First-principles data

We ran SevenNet-l3i5 (machine-learned potential) on vanadium gallium carbide (V2GaC) (space group R3m) and found that its volume is 12.0 A^3/atom.
We ran PBEsol on the (1 1 0) surface plane of Zr-Pd-Au compound Zr4PdAu (space group P4/mmm) (7.0-Å-thick slab) and found that its DOS near EF (about ±0.2 eV) is 1.595 states/eV per atom.
When the (0 0 1) surface plane of cadmium gallium tin oxide (CdGa2SnO6) (space group C2/c) (5.5-Å-thick slab) is calculated with PBEsol, the computed minimum direct energy gap is 1.319 eV.
We ran PBEsol on a Cu2HgGeS3Te(0 1 0) slab (space group Cm) (11.9-Å-thick slab) and found that its surface formation energy is 0.43 J m-2.
We ran N12 on a gallium dopant on a zinc site (GaZn) (site 4 of 5) in Zn8S5Se3 (space group Pmm2) (1 out of 16) (remark: doubtful: it includes the strain energy of another functional's geometry) and found that its substitution energy E_sub is 1.54 eV.
When a platinum dopant on a gold site (PtAu) in Ba-Au compound Ba2Au (space group I41/amd) (1 out of 8) is calculated with HSE06, the substitution energy E_sub is -0.65 eV.
We ran PBEsol on Cu2HgGeSSe3 (space group Cm) and found that its Hill shear modulus is 24.92 GPa, its polycrystalline Young's modulus (Hill) is 66.72 GPa, its polycrystalline Poisson's ratio ν (Hill average) is 0.339, its speed of sound (longitudinal, polycrystalline) is 4.011 km/s, its aggregate shear-wave velocity VS is 1.981 km/s and its elastic-constant Debye temperature TD is 236.8 K.
We ran r2SCAN+SOC on a fcc Pt(1 1 1) slab (9.0-Å-thick slab) and found that its vacuum work function is 5.73 eV. Experimentally, it has a work function of 5.7 eV (fcc, (111) face).
We ran HSE06 on neutral antisite rhodium on the copper sublattice (RhCu) (next to 6 Cu, 4 Pt and 2 Rh) in Rh-Pt-Cu compound RhPt2Cu5 (space group I4/mmm) (simulation box of 32 atoms) and found that its DOS near EF (about ±0.4 eV) is 0.531 states/eV per atom.
We ran PBEsol on a neutral aluminum vacancy (VAl) in Ga2Al3BN6 (space group R3) (simulation box of 48 atoms) and found that its total magnetization of the cell is 3 μ_B and its largest atomic spin magnetic moment is 0.458 μ_B.
We ran LDA on a germanium dopant on a phosphorus site (GeP) in MgP2H10O10 (space group P-1) (1 out of 4) and found that its total magnetization of the cell is 1 μ_B and its largest atomic spin magnetic moment is 0.198 μ_B.
When a neutral nitrogen vacancy (Vac_{N}) (next to 1 Cr, 3 Ti and 2 V) in titanium vanadium chromium nitride (Ti4VCrN6) (space group C2/m) (simulation box of 24 atoms) is calculated with LDA, the DOS near EF (about ±0.4 eV) is 0.557 states/eV per atom, the spin polarisation in the vicinity of the Fermi level is 6.88 %, the total magnetization of the cell is 2.857 μ_B and the largest atomic spin magnetic moment is 2.020 μ_B.
We ran r2SCAN on a CdHg2SSe2(1 0 0) slab (space group Cmc21) (12.8-Å-thick slab) and found that its surface formation energy is 0.16 J m-2.
We ran r2SCAN on a neutral S vacancy (site 1 of 2) in Zn7S2Te5 (space group R3m) (42-atom cell) and found that its computed largest gap near EF is 1.230 eV and its computed occupied-unoccupied gap is 1.230 eV.
We ran MS-B86bl on a nitrogen dopant on an oxygen site (NO) (site 4 of 4) in scandium tantalum niobium oxide (Sc2TaNbO8) (space group C2) (1 out of 32) (remark: doubtful: it includes the strain energy of another functional's geometry) and found that its substitution energy E_sub is 5.16 eV.
When cesium bismuth oxide (Cs4Bi2O5) (space group Cm) is calculated with LAK, the volume is 28.7 A^3/atom.